Computed values

Within MACE-MPA-0 (machine-learned potential), Ba₂SrIn₂ (P-3m1) is found to have a mean atomic volume of 44 Å^3/atom.
chalcopyrite CdGeP2 (I-42d) was studied in DFT (PBEsol), where its mean atomic volume equals 22 Å^3/atom. When CdGeP2 (I-42d) is measured, the volume is 22.15 Å³/atom (diffraction).
LiAgIn₂ (Fm-3m) was studied in WC, where its mean atomic volume equals 19 Å^3/atom.
Within r2SCAN meta-GGA, MgCdPt2In2 (P-4m2) (-1% biaxial strain in the (001) plane) is found to have a mean atomic volume of 21 Å^3/atom.
Within HSE06 hybrid DFT, SrLa₂CSn (P4/mmm) is found to have a mean atomic volume of 29 Å^3/atom.
Within MACE-MPA-0+D3(BJ) (machine-learned potential), AgMn2InTe4 (I-42m) (+0.75% biaxial strain in the (001) plane) is found to have a mean atomic volume of 32 Å^3/atom.
MgZn₅Se₄Te₂ (P31m) was studied in r2SCAN meta-GGA, where its mean atomic volume equals 25 Å^3/atom.
Within LAK, LiHfPtIn (F-43m) is found to have a mean atomic volume of 17 Å^3/atom.